1. cubic platinum monobismuthide (PtBi) (Pm-3m, no. 221): DFT (PBEsol) bulk modulus 131 GPa
2. cubic SrTiO3 (Pm-3m), +1% uniaxial strain along [111]: rev-vdW-DF2 (remark: without LO-TO splitting) highest-frequency Γ mode without LO–TO splitting 509 cm^-1; vs measured: unstrained SrTiO3 (cubic perovskite, Pm-3m): highest zone-centre phonon = 546 cm⁻¹ (earlier experimental reports)
3. trigonal Si$_3$Ge$_2$Sn (P3m1, no. 156): GFN1-xTB (tight binding) bulk modulus 68 GPa
4. cubic ruthenium metal (Ru) (Fm-3m, no. 225): DFT (PBEsol) volume per atom 13.4 Å^3/atom; vs measured: Ru (P63/mmc): volume = 13.55 Å³/atom (diffraction)
5. Ga2AlInSe6 (Cm): DFT (PBE) density 4.704 g/cm3, avg. NN distance r$_{NN}$ 2.467 Å, a-axis lattice constant 19.12 Å, unit-cell parameter b 3.828 Å, c-axis length 7.399 Å, angle between the a and c axes of the conventional cell 100.2 deg
6. orthorhombic HfMoCo$_2$Si$_2$ (Pmc2$_1$, no. 26): TPSS DOS near E$_F$ (about ±0.4 eV) 0.565 states/eV per atom
7. monoclinic ordered TiSi$_{0.875}$Ge$_{0.125}$ (P2/m, no. 10), [100] axis strained uniaxially by +2.4%: DFT (PBE) maximum distance from Si to its first-shell neighbors 3.021 Å, strain averaged over the two transverse directions -0.648 %
8. CdTeMoO6 (P-421m): HSE06@PBE (remark: doubtful: the k-points may have missed a band edge, or a crossing of bands) computed band gap 4.64 eV; vs measured: band gap = 3.59 eV (tetragonal)
9. monoclinic HfVO$_4$ (Pc, no. 7), (001) in-plane biaxial strain of -3%: SCAN computed band gap 0.47 eV
10. trigonal TiSi$_3$O$_8$ (P3m1, no. 156): DFT (PBE) formation energy per atom -2.84 eV atom⁻¹
11. hexagonal cuprous fluoride (CuF) (P6$_3$mc, no. 186): r2SCAN meta-GGA volume per atom 11.3 Å^3/atom
12. tetragonal PbSi$_4$C$_5$ (I-4, no. 82): DFT (PBE) volume per atom 11.7 Å^3/atom
13. Hg3S2Se (P3m1): Stillinger-Weber (force field) elastic modulus C$_{44}$ 20.00 GPa, isotropic Poisson ratio (VRH) 0.341, polycrystalline longitudinal sound velocity 3.410 km/s, transverse sound velocity v$_t$ of the polycrystalline aggregate 1.676 km/s, Debye temperature derived from elastic moduli 189.0 K
14. rhombohedral ordered Ga$_{0.8}$Al$_{0.2}$P (R3m, no. 160): SevenNet-0+D3(BJ) (machine-learned potential) polycrystalline shear modulus in the Voigt-Reuss-Hill approximation 27.20 GPa, VRH Young's modulus 73.27 GPa, elastic modulus C$_{11}$ 120.7 GPa, elastic modulus C$_{12}$ 62.27 GPa, elastic modulus C$_{13}$ 56.58 GPa, elastic modulus C$_{33}$ 126.3 GPa
15. Cs3ZnCl5 (I4/mcm), +3% uniaxial strain along [110], other dimensions held: DFT (PBEsol) avg. NN distance r$_{NN}$ 2.787 Å, minimum first-shell coordination distance d$_{min}$ of Zn 2.256 Å, maximum distance from Zn to its first-shell neighbors 2.260 Å
16. FeBi$_2$Se$_4$, freestanding sheet: revPBE magnetic moment 0.57 μB/atom
17. MnBi$_2$Te$_4$, freestanding sheet: PBE+U magnetic moment 0.71 μB/atom
18. tetragonal CuIn$_2$AsS$_2$ (I-4m2, no. 119): DFT (PBE) formation energy per atom -0.37 eV atom⁻¹
19. hcp silicon (P6$_3$/mmc, no. 194): LAK DOS near E$_F$ (about ±0.4 eV) 0.378 states/eV per atom
20. Ag (Fm-3m): DFT (PBEsol) bulk modulus 119 GPa; vs measured: bulk modulus = 102 GPa (cubic, 298 K, adiabatic)
21. Ta5Nb2Ru7 (P4/mmm): DFT (PBEsol) formation energy per atom -0.27 eV atom⁻¹
22. hexagonal ordered FeS$_{0.5}$Se$_{0.5}$ (P-6m2, no. 187), P = 6 GPa: DFT-LDA volume per atom 12.0 Å^3/atom
23. MoSTe, sheet, +2% biaxial strain in its plane: PET-OMat-S (machine-learned potential) (remark: without LO-TO splitting) highest-frequency Γ mode without LO–TO splitting 401 cm^-1
24. AlCl3, sheet: r2SCAN meta-GGA lowest ω$_{opt}$(Γ) (< 0 if imaginary) 116.1 cm^-1
25. monoclinic ordered Sn$_{0.1}$Si$_{0.4}$Ge$_{0.5}$ (Cm, no. 8), (010) in-plane biaxial strain of +1.2%: DFT (PBE) a-axis lattice constant 13.57 Å, unit-cell parameter b 4.028 Å, c-axis length 10.03 Å, density 4.134 g/cm3, avg. NN distance r$_{NN}$ 2.465 Å, minimum first-shell coordination distance d$_{min}$ of Ge 2.436 Å
26. monoclinic Sn$_3$GeSi$_2$N$_8$ (Pm, no. 6): DFT (PBE) average electron effective mass 0.23 m_0
27. wolframite nickel(II) tungstate, non-spin-polarized: B3LYP computed band gap 0.00 eV; vs measured: NiWO4 (P2/c): optical gap = 3.0 eV (from a Tauc plot that assumes an indirect gap, at room temperature, by optical absorption, on a platelet of compacted powder)
28. antimony tritelluride (Sb$_2$Te$_3$), freestanding sheet: HSE06+D3(BJ) computed smallest valence-to-conduction band gap at the same k-point 1.217 eV
29. orthorhombic K$_2$LiTe$_3$ (Cmcm, no. 63): PW91 DOS near E$_F$ (about ±0.4 eV) 0.353 states/eV per atom
30. monoclinic MgZn$_2$O$_3$ (Cc, no. 9): MACE-MPA-0 (machine-learned potential) formation energy per atom -1.97 eV atom⁻¹
31. monoclinic TiTa$_3$Nb$_2$C$_3$ (Cm, no. 8), (001) in-plane biaxial strain of +2%: r2SCAN meta-GGA maximum distance from Ta to its first-shell neighbors 2.227 Å, out-of-plane strain ε$_⊥$ for the (001) orientation -1.302 %
32. Pb2SnS2Te (I4mm): PET-OMAD-S (machine-learned potential) formation energy per atom -0.40 eV atom⁻¹